Calculated properties

formula  space group  case  theory  remark  mean atomic volume [A^3/atom]  experimental value
full-Heusler NbFe2Al  Fm-3m  -1% biaxial strain in the (110) plane  OFR2  -  12.3  -
15R-zinc sulphide  -  uniaxial strain ∥ [1-100]: -1.5%  PET-OMAD-S (machine-learned potential)  -  19.1  unstrained ZnS (15-layer polytype, R3m): volume = 19.85 Å³/atom (diffraction)
Rh2CuGa  Fm-3m  -  TM  -  13.0  -
CsAuZnTe2  Cmme  -  vdW-DF-cx  -  33.4  -
HfTiN2S  I4mm  biaxially strained by +0.5% in the (001) plane  AM05  -  18.2  -
Na2InI3  Immm  -  DFT (PBEsol)  doubtful: it relaxed to a cell whose proportions differ from the given one's by over 8%  35.5  -
Ag4AuSn  C2  -  r2SCAN meta-GGA  -  18.2  -
MoRuIrO6  P3m1  -0.5% biaxial strain in the (0001) plane  HSE06 hybrid DFT  -  9.4  -
Hf3S5Te  R3  -  HSE06+D3  -  24.5  -
ZnSiN2  I-42d  -  HISS  -  10.1  -
Mg3ZnO4  Cmmm  biaxially strained by +3.6% in the (001) plane  r2SCAN meta-GGA  -  9.9  -
CsRb2KH4  P4/mmm  biaxially strained by -1.5% in the (001) plane  HSE06 hybrid DFT  -  27.3  -
SiGe  Imm2  at 2 GPa  PET-OMat-S (machine-learned potential)  -  22.5  -
In3Al2P4Sb  R3m  biaxially strained by +1.5% in the (0001) plane  r2SCAN meta-GGA  -  25.8  -
BaCaPd2Al4  Amm2  -  BEEF-vdW  -  22.9  -
MgCdSe2  I-42d  -  DFT (PBEsol)  -  27.1  -
Au3Ag2  C2/m  -  EAM (force field)  -  16.8  -
Cs3CuF6  P-1  pressurized to 4 GPa  PET-OMat-S (machine-learned potential)  -  19.4  -
NbVO5  Ama2  biaxially strained by +1.2% in the (001) plane  MACE-MPA-0 (machine-learned potential)  -  21.3  -
Nb3Mo  Fm-3m  -  DFT-LDA  -  16.5  -
Mo2AuC  P63/mmc  -  DFT-LDA  -  13.5  -
LiScSe2  R-3m  -  AM05  -  20.2  -
carbon dioxide-I  -  pressurized to 2 GPa  r2SCAN+D3(BJ)  -  12.3  CO2 (Pa-3) at ambient pressure: volume = 14.82 Å³/atom (150 K, diffraction)
TaPt2  Immm  at 12 GPa  r2SCAN meta-GGA  -  15.2  TaPt2 (Cmcm) at ambient pressure: volume = 15.90 Å³/atom (diffraction)
HgIn4Sb4Se  R3m  -  DFT (PBEsol)  -  33.6  -
SrZrAs2O8  C2/m  at 8 GPa  r2SCAN meta-GGA  -  13.1  -
V2CP MAX phase  P63/mmc  -  HSE06 hybrid DFT  -  10.7  -
Pd2B  Pnnm  uniaxial strain ∥ [001]: +2%  HSEsol  -  12.3  unstrained Pd2B (Pnnm): volume = 12.47 Å³/atom (diffraction)
Ga2BN2P  Imm2  -  PET-MAD-S 1.6 (machine-learned potential)  -  11.6  -
BaAu2P4  I4/mmm  -  vdW-DF-cx  -  21.8  BaAu2P4 (Fddd): volume = 22.54 Å³/atom (293 K, diffraction)
MgZnSe2  R3m  -  r2SCAN meta-GGA  -  24.5  -
Si5Ge3Sn2  R3m  pressurized to 2 GPa  r2SCAN+rVV10+SOC  -  22.8  -